Simulation summary

When the (0001) surface plane of Y₂Pd₆B in R3̄m (slab thickness = 18.5 Å) is calculated with optB88-vdW, the workfunction is 4.14 eV.

We ran MEAM (force field) on FePt₃ in I4/mmm and found that its V/N is 14.2 Å3/atom. When FePt3 (Pm-3m) is measured, the volume is 14.42 Å³/atom (diffraction).